First-principles data

At the DFT (PBE) level, Hg$_{3}$SeTe$_{2}$(11$\bar{2}$0) surface (No. 156) (4.5 Å film) shows an ionization potential of 4.95 eV.
At the DFT-LDA level, a sheet of orthorhombic GeSe (2 layers) shows an ionization potential of 4.46 eV. When GeSe (orthorhombic layered, Pnma) is measured, the ionisation energy is 5.48 eV (XPS).